Q: What does PBE give for the point defect Hf_{Nb} in TaNb2CN2 (Immm, orthorhombic) (10% Hf substitution)?
A: The unit-cell edge length a is 3.145 angstrom, the unit cell dimension b is 4.445 angstrom, the lattice parameter c is 9.485 angstrom, the mean dopant-site bond length (CN = 6) is 2.225 angstrom and the change in average atomic volume is 0.670 %.

Task: estimate the PW91 result for the point defect Vac_{Ta}× (site 1 of 2) in ordered K0.5Li0.5TaO3 (R3, rhombohedral) (30-atom host supercell) (remark: doubtful).
Answer: calculated maximum gap around the Fermi energy 0.957 eV

Q: What does PET-OMat-S (machine-learned potential) give for CuNiRh4S8 (F-43m, cubic)?
A: The isotropic aggregate V_S is 2.287 km s⁻¹ and the Θ_D (elastic) is 300.4 K.

Task: estimate the HSEsol result for ordered In0.2Ga0.6Al0.2As (Imm2, orthorhombic).
Answer: calculated E_gap 1.22 eV

Q: What does LDA give for the (110) surface of Cs3BrI2 (P4/mmm) (12.5 Å film) (remark: doubtful: it includes the strain energy of another functional's geometry)?
A: The specific surface energy is 0.19 J m⁻².

Task: estimate the MACE-MPA-0 (machine-learned potential) result for the (110) surface of FeNi2 (Pmmm) (6.0 Å film).
Answer: specific surface energy 2.10 J m⁻²

Task: estimate the PW91 result for V substituting for Ti in Hf2TiC3 (P2/m) (1 in 4).
Answer: average DOS within approximately ±0.4 eV of the Fermi level 0.196 states/eV per atom

Q: What does PBE give for the point defect Sc_{Al}× in ordered Sc0.75Al0.25N (C2/m, monoclinic) (32-site supercell, all Δμ = 0 relative to the elemental phases) (remark: doubtful: it includes the strain energy of another functional's geometry)?
A: The formation energy is -1.66 eV.

Q: What does PET-OMat-S (machine-learned potential) give for rock salt TiN (Fm-3m, cubic)?
A: The volume per atom is 9.6 Å^3/atom.
Experiment gives TiN (Fm-3m) a volume of 9.51 Å³/atom (diffraction).

Task: estimate the PBE+D3(BJ) result for a freestanding sheet of ordered MoSe1.5Te0.5 (Pmc21, orthorhombic) (1-layer slab).
Answer: cleaving energy 0.56 J m⁻²

Task: estimate the rev-vdW-DF2 result for a freestanding sheet of 1T-PtSe2 (N = 3 layers).
Answer: E_vac − E_VBM 5.01 eV

Q: What does LDA give for the (11-20) ordered Cd0.5Zn0.5O surface (P3m1, trigonal) (10.1 Å slab)?
A: The electron affinity is 5.17 eV.

Task: estimate the LDA result for a neutral Sn vacancy in TiSn3S7Te (R3m) (24-atom cell, from the pure elements) (remark: doubtful: a reported test of magnetic order or of stability may not show what is said of it).
Answer: formation energy 2.67 eV

Q: What does PBE give for the point defect Zn_{Al} (site 2 of 3) in ordered Al1.5Ga0.5O3 (R3, rhombohedral) (on 1 of 12 sublattice sites)?
A: The net spin magnetization integrated over the cell is 0.999 Bohr magnetons and the highest spin moment of any atom is 0.100 Bohr magnetons.

Task: estimate the LDA result for the (11-20) surface of FeNiSi4 (R-3m) (3.8 Å film) (remark: doubtful).
Answer: average DOS within approximately ±0.2 eV of the Fermi level 0.482 states/eV per atom

Q: What does LDA give for the point defect Vac_{W}× in ordered W0.5Mo0.5Ge0.5Si1.5 (Amm2, orthorhombic) (36-site supercell, all Δμ = 0 relative to the elemental phases) (remark: doubtful: it includes the strain energy of another functional's geometry)?
A: The formation energy is 3.17 eV.